Calculated properties

| formula | space group | system | theory | result | experiment |
|---|---|---|---|---|---|
| Ru2Pt | P-3m1 | - | LDA+SOC | N(E) within ~0.2 eV of E_F 1.024 states/eV per atom; mean Fermi velocity ⟨v_F⟩ 5.023 10⁵ m/s | - |
| rutile-type zinc fluoride | - | 16 GPa | DFT-PBEsol | V/N 10 A^3/atom | ZnF2 (P42/mnm) at ambient pressure: volume = 11.55 Å³/atom (diffraction) |
| Ti3NbN4 | Pm-3m | - | DFT-r2SCAN | calculated electronic band gap 0.0 eV | - |
| zinc-blende BeSe | F-43m | -2.25% biaxial strain in the (001) plane, other dimensions held | PET-MAD-S 1.6 (machine-learned potential) | E(ε) − E(0) 10.17 meV/atom; average in-plane stress (tensile positive) -4.458 GPa | - |